DFT results

1. Fe₃Au [Pm3̄m, cubic]: AM05 bulk modulus B 185 GPa
2. LiYS₂ [R3̄m, rhombohedral]: PET-OMat-S (machine-learned potential) bulk modulus B 48 GPa
3. ZnSiN₂ [R3̄m, rhombohedral]: LDA bulk modulus B 264 GPa
4. Co2NBr [P3m1]: PET-OMat-S (machine-learned potential) bulk modulus B 49 GPa
5. Pt: revPBE bulk modulus B 237 GPa; vs experimental value: bulk modulus = 278.3 GPa (fcc)
6. PtS2 [P-3m1]: vdW-DF-cx bulk modulus B 57 GPa
7. HfTi2NbSi8 [Amm2]: SevenNet-l3i5 (machine-learned potential) bulk modulus B 149 GPa
8. Al₅GaSb₆ [P31m, trigonal]: PET-MAD-S 1.6 (machine-learned potential) bulk modulus B 51 GPa
9. ordered Mg₀.₅Hg₀.₅Te [P3m1, trigonal]: MACE-MPA-0 (machine-learned potential) bulk modulus B 34 GPa
10. Mn₂FeNi₉ [Cmmm, orthorhombic]: MEAM (force field) bulk modulus B 180 GPa
11. InGa₂As₃ [Imm2, orthorhombic]: GFN1-xTB (tight binding) bulk modulus B 60 GPa
12. B2 YRh [Pm-3m]: PBE bulk modulus B 108 GPa
13. Ti4PdPt3Si4 [P-43m]: PET-MAD-S 1.6 (machine-learned potential) bulk modulus B 175 GPa
14. ordered CoGe₀.₁₂₅Si₀.₈₇₅ [R3, rhombohedral]: GFN1-xTB (tight binding) bulk modulus B 191 GPa
15. Li₆MnCl₈ [Fm3̄m, cubic]: PBE bulk modulus B 28 GPa
16. GeSi3C4 [P3m1], on the lattice of PbSi3C4: GFN1-xTB (tight binding) bulk modulus B 131 GPa
17. WTiC2 [Pmm2]: PET-MAD-S 1.6 (machine-learned potential) bulk modulus B 272 GPa
18. ordered In₀.₇₅Ga₀.₂₅Se [P3m1, trigonal]: PET-OMat-S+D3(BJ) (machine-learned potential) bulk modulus B 28 GPa
19. Cd₃ZnSSe₃ [R3m, rhombohedral]: PBE bulk modulus B 50 GPa
20. h-ScN [P6₃/mmc, hexagonal], started as wurtzite: PBEsol bulk modulus B 172 GPa; vs experimental value: ScN (Fm-3m): bulk modulus = 221 GPa (powder, synchrotron XRD in a diamond anvil cell to 53.9 GPa)
21. CaF2-type PtAl₂: WC bulk modulus B 130 GPa
22. CdTaO3 [Pm-3m]: vdW-DF bulk modulus B 188 GPa
23. NaPbI₃ [Pm3̄m, cubic]: PBEsol bulk modulus B 17 GPa
24. TaNb2CO2 [Cm]: SevenNet-l3i5 (machine-learned potential) bulk modulus B 197 GPa
25. WO2 [Pa-3], on the lattice of SnO2: PET-OMAD-S (machine-learned potential) bulk modulus B 210 GPa
26. GaY₃N₄ [P4̄3m, cubic]: PET-OMat-S (machine-learned potential) bulk modulus B 110 GPa
27. Zr₄Al₂CN [P3̄m1, trigonal]: PET-MAD-S 1.6 (machine-learned potential) bulk modulus B 124 GPa
28. RuCo₂PdSi₈ [P4/mmm, tetragonal]: SevenNet-l3i5 (machine-learned potential) (remark: doubtful: it relaxed to a cell whose proportions differ from the given one's by over 8%) bulk modulus B 160 GPa
29. KSb₂ [Fd3̄m, cubic]: optB88-vdW bulk modulus B 32 GPa
30. CaZrO₂I₂ [P4mm, tetragonal]: SevenNet-0+D3(BJ) (machine-learned potential) bulk modulus B 34 GPa
31. PtNi₇Ge₇Si [Cm, monoclinic]: SevenNet-0 (machine-learned potential) bulk modulus B 138 GPa
32. In₃BSb₄ [Pm, monoclinic]: PET-OMat-S (machine-learned potential) bulk modulus B 44 GPa